Computed values

PBEsol run on NaBO₂ in R3̄c finished: ΔE_f = -2.3 eV/atom; vs lab value: formation enthalpy -977 kJ/mol (298 K)
r²SCAN run on Fe₂CoPdN in P4/mmm finished: mass per unit volume = 8.66 g/cm³, energy relative to competing phases = 162 meV atom⁻¹, cohesive energy (E_coh) = 4.60 eV/atom, DOS at E_F = 0.39 per eV per atom
r2SCAN+U+rVV10 run on FeO(OH)·H₂O in Cm finished: net spin moment = 0.0 Bohr magnetons per atom
PET-OMat, harmonic (on a structure that the potential relaxed and DFT didn't) run on Rb₂MnBr₅ in P4/mmm finished: frequency of the softest zone-centre optic mode with a machine-learning interatomic potential (negative when imaginary) = 25 cm-1, MLIP highest zone-center phonon frequency without the non-analytical correction = 239 cm-1, minimum phonon frequency over cell-doubling q-points with a machine-learned interatomic potential (negative values denote imaginary frequencies) = 6 cm-1, largest imaginary phonon frequency from a machine-learning potential (given as negative, 0 if none) = 0 cm-1, phonon ω_max (MLIP) = 250 cm-1, average vibrational frequency calculated with a machine-learned force field = 84 cm-1
DD-r2SCANH with spin-orbit coupling run on NaTl₂ScF₆ in Fm3̄m finished: calculated E_gap = 7.2 eV
PBE run on Na3CuGe4 in Pmmn finished: atomic volume = 24 A^3/atom
PBE run on SrAsCl in Pnma finished: calculated E_gap = 0.7 eV
r²SCAN run on TbPd6Au in Fm-3m finished: mass per unit volume = 12.67 g/cm³, energy relative to competing phases = 1 meV atom⁻¹, DOS at E_F = 0.55 per eV per atom
r²SCAN run on KSbF6 in Ia-3 finished: net spin moment = 0.0 Bohr magnetons per atom
r2SCAN+U run on CaNi(CO3)2 in R-3 finished: ΔE_f = -2.0 eV/atom
r2SCANh run on Lu₃AuSiS₇ in P6₃ finished: calculated direct gap E_g^dir = 2.98 eV, mass per unit volume = 6.77 g/cm³, energy relative to competing phases = 78 meV atom⁻¹
r²SCAN run on BiCuF₆ in P1 finished: calculated E_gap = 1.7 eV
r2SCAN+rVV10 run on TlSn2SbO8 in Immm finished: ΔE_f = -1.6 eV/atom
r²SCAN run on Ra₂AuSb in Fm3̄m finished: net spin moment = 0.0 Bohr magnetons per atom
r²SCAN run on Li₄MgFeN₄ in Pmmn finished: atomic volume = 10 A^3/atom
r2SCAN+U run on Li₃MnCr₂O₆ in P1̄ finished: mass per unit volume = 4.29 g/cm³, energy relative to competing phases = 13 meV atom⁻¹
r2SCAN+rVV10 run on CrSe in P4₂/mmc finished: atomic volume = 23 A^3/atom; vs lab value: CrSe (P63/mmc): volume 17.69 Å³/atom (diffraction)
PBE run on Gd2SnS5 in Pbam finished: mass per unit volume = 5.74 g/cm³, energy relative to competing phases = 11 meV atom⁻¹, cohesive energy (E_coh) = 4.67 eV/atom; vs lab value: density 5.907 g/cm³ (orthorhombic, from X-ray cell)
HSE06 run on Lu2HgF6 in Fm-3m finished: calculated direct gap E_g^dir = 5.03 eV
PBE run on KSe in P6̄2m finished: net spin moment = 0.0 Bohr magnetons per atom
r²SCAN run on LiEuAlO₃ in Cc finished: ΔE_f = -2.9 eV/atom
GW (G0W0@r2SCAN) run on DySBr in Pmmn (remark: 4f levels left out) finished: calculated E_gap = 4.6 eV
r²SCAN run on enargite Cu₃AsS₄ finished: mass per unit volume = 4.52 g/cm³, energy relative to competing phases = 24 meV atom⁻¹, cohesive energy (E_coh) = 3.57 eV/atom; vs lab value: density 4.5 g/cm³ (enargite)
PBE run on UAsSe in P4/nmm finished: largest atom-resolved magnetic moment = 2.18 μB, J_s = 0.42 T, magnitude of the spin polarisation of the Fermi-level density of states = 88 %, energy advantage of parallel spin alignment over the best alternative arrangement = 15 meV per magnetic atom; vs lab value: ordered moment 1.5 μB (ZrSiS type, for U), saturation moment per atom 0.43 μB (4.2 K, spontaneous moment from easy-axis magnetisation)
HSE06 run on Ge₂SeS₃ in C2 finished: calculated direct gap E_g^dir = 3.47 eV
r²SCAN run on Na3VO4 in Pmn21 finished: atomic volume = 15 A^3/atom
r2SCAN+D4 run on PtC₂O₂I₂ in Cmce finished: ΔE_f = -0.5 eV/atom
the filling of voids (a learned potential's choice of filling) run on Ac₃SbSe₂ in P6₃/mmc, element: F finished: number of F atoms inserted per formula unit = 1
PBE run on Ca₄PtSb₂ in P4/mmm finished: ΔE_f = -0.9 eV/atom
r2SCAN+rVV10 run on CsCu3O4 in P4/mmm finished: bulk elastic modulus = 55 GPa
LDA against the same mixture run on Ba₂Cu₃O₄Br₂ in I4/mmm, compare: mixture finished: ΔE_LDA vs. competing-phase mixture = 13 meV atom⁻¹
r2SCAN+rVV10 run on LiLuTe₂ in P4̄2₁m finished: net spin moment = 0.0 Bohr magnetons per atom